Simulation summary

tetragonal BaTiO3 (P4mm), +1% uniaxial strain along [001] by vdW-DF-cx -> volume per atom 12.9 Å³ per atom; vs experimental value: unstrained BaTiO3 (P4mm): volume 12.81 Å³/atom (298 K, diffraction)